- NaCu2PSe4 [I-42m]: r²SCANh calculated minimum direct band gap 2.066 eV
- Al3B2P5 [R3m]: PBE0+SOC calculated minimum direct band gap 2.877 eV
- BaAl2Se2Te2 [Cccm], -2% uniaxial strain along [100]: HSE06 calculated minimum direct band gap 3.406 eV
- SnPbSeTe [P63mc]: PBEsol calculated minimum direct band gap 0.657 eV
- Y2Ag2Se3S [Cm], at 4 GPa: HSE06 calculated minimum direct band gap 2.359 eV
- LuVO4 [P2/c]: HSE06 calculated minimum direct band gap 3.540 eV [experimental value: LuVO4 (I41/amd): band gap = 3.87 eV (luminescence excitation spectra)]
- Al6PAs5 [P-4m2], P = 1 GPa: M06-2X calculated minimum direct band gap 4.134 eV
- InB3P4 [P-4m2]: SCAN calculated minimum direct band gap 0.268 eV
- wurtzite ZnTe [P63mc], uniaxially strained by -1.5% along [11-20]: HSE06 calculated minimum direct band gap 2.206 eV [experimental value: ZnTe (P63mc): band gap = 2.3 eV (nanostructure, micro-photoluminescence of single nanowires at room temperature)]
- BaKAuF6 [C2]: HSE06 calculated minimum direct band gap 3.701 eV
- Mg4Sn3GeN8 [P1]: r²SCAN+SOC calculated minimum direct band gap 1.954 eV
- B3N2As [I-4m2], uniaxially strained by -1.2% along [001]: HSE06 calculated minimum direct band gap 2.018 eV